Compound, Space group, Case, Functional, Remark, Result, experiment
chalcopyrite copper thiogallate, I-42d, -, r²SCAN, -, volume 18.6 Å³/atom, volume 18.75 Å³/atom (diffraction)
alpha-manganese(II) molybdate, -, carriers: electrons, "HSE06 with spin-orbit coupling where it matters, at 300 K", without spin-orbit coupling, density-of-states mass of the electrons in HSE06 5.68 mₑ, -
zinc-blende cadmium monosulfide, F-43m, -, "r2SCAN+rVV10, without spin-orbit coupling, over all directions", -, mean electron effective mass 0.16 m_e, CdS (P63mc): electron mass 0.2 m_e (300 K)
Sc2ZrTe4, C2/m, -, r²SCAN, -, volume 28.7 Å³/atom, -
Pt3Se4, R-3m, -, r2SCAN+rVV10, -, free path beyond which half of the heat is carried at 300 K by the Boltzmann equation in r2SCAN 69.4 nm; share of the heat-carrying phonons' scattering that is by four-phonon collisions at 300 K by the Boltzmann equation in r2SCAN 5.0 %, -
CaCu2Al3, P6/mmm, -, r²SCAN, -, formation energy -0.36 eV/atom, -
SnSi2S6, C2/c, -, HSE06, -, calculated least direct gap 2.91 eV, -
Sb2Se2S, R-3m, -, rev-vdW-DF2, -, density 5.50 g/cm³; energy above competing phases -2 meV/atom, -